Simulation summary

Calculations on MgCr2O4 (I41/amd) with r2SCAN yield a cell volume per atom of 10.4 Å³ per atom. When MgCr2O4 (I41/amd) is measured, the volume is 10.31 Å³/atom (diffraction).
With rSCAN, we obtain for Al10WNb (P312) a cell volume per atom of 15.5 Å³ per atom.
Calculations on AlN (Fm-3m) with r2SCAN yield a cell volume per atom of 8.3 Å³ per atom. Experimentally, AlN (P63mc) has a volume of 10.43 Å³/atom (diffraction).
Calculations on Ge3C (P3m1) with PBEsol yield a cell volume per atom of 17.0 Å³ per atom.
With PBE, we obtain for RuCo2NiSi8 (C2/m) (at 6 GPa) a cell volume per atom of 13.1 Å³ per atom.
Calculations on SnPbI6 (R3) (-0.8% axial strain in the [11-20] direction) with r²SCAN+D3(BJ) yield a cell volume per atom of 42.2 Å³ per atom.
Calculations on Sc2Ni2SnS (R3m) (+1% biaxial strain in the (0001) plane) with PBEsol yield a cell volume per atom of 17.1 Å³ per atom.
Calculations on ordered Mg0.5Zn0.5O (P3m1) (P3m1 site ordering, fraction of unlike pairs = 25%) with rigid-ion Morse (force field) yield a cell volume per atom of 11.8 Å³ per atom.
Calculations on CuSn4 (Ccce) (-1.5% biaxial strain in the (010) plane) with PBE yield a cell volume per atom of 24.2 Å³ per atom.
Calculations on SnZrBa2O6 (Fm-3m) with PBE yield a cell volume per atom of 15.0 Å³ per atom.
With EAM (force field), we obtain for AlCo2Mo (Fm-3m) (+3% axial strain in the [001] direction) a cell volume per atom of 13.7 Å³ per atom.
Calculations on Ru4Ge3C (R3) (+1.5% axial strain in the [0001] direction) with PET-OMat-S (machine-learned potential) yield a cell volume per atom of 13.9 Å³ per atom.
With SevenNet-0 (machine-learned potential), we obtain for Zn3S2Se (P3m1) a cell volume per atom of 21.3 Å³ per atom.
With PBE, we obtain for Nb2ScKO6 (Amm2) a cell volume per atom of 13.2 Å³ per atom.
Calculations on CuNaHBr2 (Pmmm) (at 5 GPa) with PET-OMat-S (machine-learned potential) yield a cell volume per atom of 17.1 Å³ per atom.
Calculations on B1 ScN with PBE yield a cell volume per atom of 11.5 Å³ per atom. As measured, it has a volume of 11.39 Å³/atom (diffraction).
Calculations on tetragonal TiBaO3 (P4mm) with PBEsol yield a cell volume per atom of 12.7 Å³ per atom. In the lab, it shows a volume of 12.86 Å³/atom (diffraction).
Calculations on SnS2 (Pa-3) with LDA yield a cell volume per atom of 20.4 Å³ per atom.
With revTPSS, we obtain for NiCoHfSi2 (I-4m2) a cell volume per atom of 13.0 Å³ per atom.
With PBEsol, we obtain for cubic TiCaO3 (Pm-3m) a cell volume per atom of 11.4 Å³ per atom. When TiCaO3 (Pnma) is measured, the volume is 11.18 Å³/atom (298 K, diffraction).
With PBE, we obtain for HfSiGeO6 (P2) a cell volume per atom of 18.4 Å³ per atom.
With LDA, we obtain for Si3Ge2Sn (Imm2) (-0.8% uniaxial strain along [100]) a cell volume per atom of 22.2 Å³ per atom.
Calculations on V3NO7 (R3m) with PBE+U yield a cell volume per atom of 12.8 Å³ per atom.
With r2SCAN, we obtain for sphalerite-type CdSe a cell volume per atom of 29.0 Å³ per atom. In experiments on CdSe (P63mc), the volume is 28.05 Å³/atom (diffraction).
With PBE, we obtain for CuAu-ordered AlInAs2 (P-4m2) (+0.8% uniaxial strain along [110]) a cell volume per atom of 26.5 Å³ per atom.
With PBE, we obtain for Sr2HfTiO6 (P4/mmm) a cell volume per atom of 13.2 Å³ per atom.
With PET-MAD-S 1.6 (machine-learned potential), we obtain for HfSrI2 (P-3m1) a cell volume per atom of 29.6 Å³ per atom.
With MACE-MPA-0 (machine-learned potential), we obtain for trigonal Se (P3121) (at 1 GPa) a cell volume per atom of 30.1 Å³ per atom. Measurements on Se (P3221) at ambient pressure find a volume of 27.10 Å³/atom (diffraction).
With PBE, we obtain for GeHf2O6 (C2) a cell volume per atom of 21.2 Å³ per atom.
With PBEsol, we obtain for Ga3BP4 (R3m) a cell volume per atom of 18.2 Å³ per atom.
With MACE-MPA-0+D3(BJ) (machine-learned potential), we obtain for MoSSe (P63mc) a cell volume per atom of 18.8 Å³ per atom.
Calculations on Ir3TiO8 (Cmmm) (-2% axial strain in the [001] direction) with PBE yield a cell volume per atom of 10.8 Å³ per atom.